DFT results

At the HSE06@PBE level, WSeTe (P-6m2) (+0.5% biaxial strain in the (0001) plane) shows a computed bandgap of 1.00 eV.
According to DFT (PBE), Pb2HfSnO6 (P4/mmm) (at 5 GPa) has a computed direct band gap of 2.500 eV.
According to EAM (force field), NiPd (R-3m) has a mean atomic volume of 13.2 Å³ per atom.
According to DFT (PBEsol), Hf2ZrTiO8 (Pm) ((010) plane strained biaxially by +1.5%) has a distance from Ti to its farthest first-shell neighbor of 2.302 Å and a lattice strain perpendicular to the (010) planes of -1.008 %.
According to DFT (PBEsol), Zn3S2Se (Cm) (uniaxial [100] strain of -1.6%) has a mh* (harmonic average over directions) of 0.360 m0, a strain energy Es of 1.530 meV per atom and a uniaxial stress (tension positive) of -1.435 GPa.
According to DFT (PBEsol), BaPd2PAs (P4mm) (+3% shear strain between [001] and [100]) has a D(E) averaged from about 0.2 eV below to about 0.2 eV above EF of 0.394 states/eV per atom, a strain energy Es of 1.602 meV per atom and a shearing stress (τ) of 0.870 GPa.
At the GFN1-xTB (tight binding) level, Si2CGe (I-42d) (-1% biaxial strain in the (001) plane) shows a strain energy Es of 1.813 meV per atom and an average in-plane stress (tensile positive) of -1.827 GPa.
At the DFT (PBEsol) level, NbRuCoAl (P4mm) (-1.6% biaxial strain in the (001) plane) shows a mean atomic volume of 13.4 Å³ per atom.
When unstrained SnTe (Fm-3m) is measured, a = 6.328 Å and the density is 6.48 g/cm³. At the DFT (PBEsol) level, rock-salt tin telluride ((0001) plane strained biaxially by +2.25%) shows a cell parameter a of 6.337 Å, a density ρ of 6.437 g/cc, a mean distance to the closest neighbouring atom of 3.168 Å, a minimum first-shell distance around Te of 3.168 Å, a distance from Te to its farthest first-shell neighbor of 3.169 Å and a lattice strain perpendicular to the (0001) planes of -2.283 %.
Measurements on PbTiO3 (P4mm) find a volume of 12.63 Å³/atom (diffraction). According to DFT (PBE), lead titanate (PbTiO3) (Amm2) has a mean atomic volume of 13.1 Å³ per atom.
According to PBE+D3(BJ), Hf3VS8 (P2/m) has a mean atomic volume of 20.4 Å³ per atom.
At the PET-MAD-S 1.6+D3(BJ) (machine-learned potential) level, Ga8Te2Se5S (P3m1) shows a mean atomic volume of 25.4 Å³ per atom.